crystal & symmetry & case & method & remark & result & experiment \\
\hline
YScSi2O7 & C2/m & C2 order with 67% unlike pairs & DFT (PBE) & - & m$_e$* 2.07 m_e & - \\
Ti$_2$PtPdSi$_2$ & Pmn2$_1$, no. 31 & +2% biaxial strain in the (100) plane & PET-OMAD-S (machine-learned potential) & - & strain energy per atom 8.024 meV atom⁻¹; direction-averaged in-plane stress σ$_{ip}$ (positive for tension) 4.396 GPa & - \\
MnFeNi$_2$ & Pmmm, no. 47 & - & DFT (PBEsol) & - & D(E) averaged from about 0.4 eV below to about 0.4 eV above E$_F$ 0.963 states/eV per atom; maximum spin magnetic moment on a single atom 2.843 Bohr magnetons & - \\
Hf$_3$Si$_4$Ge$_7$ & Cm, no. 8 & - & revTPSS & doubtful: it includes the strain energy of another functional's geometry & formation energy per atom -0.1 eV per atom & - \\
La7Rh3 & P63mc & - & r2SCAN meta-GGA & - & volume per atom 29 Å3/atom & - \\
Pb$_2$ZrTiO$_6$ & Pmm2, no. 25 & -0.5% biaxial strain in the (100) plane & DFT (PBEsol) & - & volume per atom 13 Å3/atom & - \\
Co$_2$PdSi$_6$ & Immm, no. 71 & - & r2SCAN meta-GGA & - & D(E) averaged from about 0.2 eV below to about 0.2 eV above E$_F$ 0.271 states/eV per atom & - \\
CaHfH$_6$ & C2/m, no. 12 & - & DFT-LDA & - & volume per atom 7 Å3/atom & - \\
ScTaO$_4$ & P$\bar{1}$, no. 2 & - & DFT (PBEsol) & - & m$_e$* 1.46 m_e & - \\
Hf$_2$Ti$_3$N$_5$ & R$\bar{3}$m, no. 166 & -1.5% uniaxial strain along [0001] & DFT (PBE) & - & mean lateral strain ε$_{lat}$ 0.433 % & - \\
MgZn$_3$O$_4$ & Cc, no. 9 & - & PET-OMat-S+D3(BJ) (machine-learned potential) & - & volume per atom 12 Å3/atom & - \\
RuVO4 & Cmmm & - & SevenNet-0 (machine-learned potential) & doubtful: it relaxed to a cell whose proportions differ from the given one's by over 8% & volume per atom 11 Å3/atom & - \\
Li2BaGa2 & I4/mmm & - & PET-OMAD-S (machine-learned potential) & - & bulk modulus 27 GPa & - \\
YGaAl2N4 & C2/m & +1% uniaxial strain along [100] & LAK & doubtful: the cells may differ in a second way, such as a distortion that only some of them made, so their differences needn't come from the stated change & m$_e$* 0.53 m_e & - \\
GaAlN$_2$ & P3m1, no. 156 & -1% uniaxial strain along [0001] & PET-OMat-S+D3(BJ) (machine-learned potential) & - & volume per atom 11 Å3/atom & - \\
C & Fd-3m & -3% uniaxial strain along [001] & non-SCC DFTB (tight binding) & - & volume per atom 6 Å3/atom & unstrained C (Fd-3m): volume = 5.67 Å³/atom (303 K, diffraction) \\
Y3C2Br & P-3m1 & -0.75% biaxial strain in the (0001) plane & DFT-LDA & doubtful: the gap is so narrow that the bands may be crossed or inverted & calculated bandgap energy 0.0 eV & - \\
NaCl-type CsH & - & - & DFT (PBEsol) & - & hole eff. mass (directional harmonic avg.) 0.623 m_e & - \\
ScNiO$_3$ & P4mm, no. 99 & - & DFT (PBEsol) & - & formation energy per atom -1.9 eV per atom & - \\
Sc2GaAlO6 & Cm & -0.75% uniaxial strain along [100] & DFT (PBEsol) & - & strain energy per atom 0.301 meV atom⁻¹; σ$_{uniaxial}$ (tensile > 0) -0.968 GPa & - \\
In$_5$GaN$_6$ & Cm, no. 8 & - & DFT (PBE) & - & ⟨d⟩ from the N site to its 4 NNs 2.152 angstrom & - \\
W$_2$PtGe$_5$ & P4/mmm, no. 123 & - & DFT (PBEsol) & - & formation energy per atom 0.4 eV per atom & - \\
BiTe$_3$ & R3m, no. 160 & - & PBE+D3(BJ) & - & D(E) averaged from about 0.2 eV below to about 0.2 eV above E$_F$ 0.645 states/eV per atom; Fermi velocity averaged over the Fermi surface 7.605 10⁵ m/s & - \\
Mg2SSe & R-3m & -2.4% biaxial strain in the (11-20) plane & PBEsol+D3(BJ) & - & lowest zone-center optical phonon frequency (negative if imaginary) 155.3 cm⁻¹ & - \\